| crystal | space group | functional | remark | result | experiment |
|---|---|---|---|---|---|
| ZnSc2S4 | Fd-3m | optB88-vdW | - | a-axis lattice constant 10.512 Å | a = 10.483 Å (spinel) |
| L12 ScRh3 | - | r²SCAN+rVV10 | - | cell volume per atom 14.6 Å³ per atom | volume = 14.81 Å³/atom (diffraction) |
| MgFe2O4 | Imma | optB88-vdW | - | a-axis lattice constant 5.889 Å; b-axis lattice constant 5.977 Å; lattice parameter c 8.304 Å | - |
| cubic holmium nitride | Fm-3m | PBE | - | ΔH_f -1.72 eV per atom | formation enthalpy = -356 kJ/mol (rock salt) |
| antifluorite lithium selenide | Fm-3m | BEEF-vdW | - | a-axis lattice constant 6.020 Å | a = 6.017 Å (295 K) |
| bismuthinite (bismuth sulfide) | Pnma | OFR2, Reuss's bound, as under hydrostatic pressure | - | incompressibility 30 GPa | bulk modulus = 36.6 GPa |
| LaCuOTe | P4/nmm | r²SCAN+rVV10 | - | binding energy per atom relative to free atoms 5.54 eV per atom | - |
| Fe2CoGa | F-43m | r²SCAN0 | in its own antiferromagnetic order | net spin moment 0.00 μB per atom | Fe2CoGa (L2_1, Fm-3m): saturation moment per atom = 1.27 μB |
| pyrite-type NiS2 | Pa-3 | PET-OMat, Reuss's bound at 300 K, on a structure that the potential relaxed and DFT didn't | - | incompressibility 87 GPa | bulk modulus = 109 GPa (vaesite, linear P-V fit to 4 GPa, static compression) |
| Pb4FeSb6S14 | P21/c | MS2 | - | calculated bandgap energy 0.81 eV | - |
| 3R-zirconium dichloride | - | HSE06+D3 | - | ΔH_f -1.94 eV per atom | ZrCl2 (phase not stated): formation enthalpy = -502 kJ/mol (298.15 K) |
| skutterudite cobalt triarsenide | - | rev-vdW-DF2 | without LO-TO splitting | maximum zone-center phonon frequency (no LO-TO splitting) 311 cm⁻¹ | - |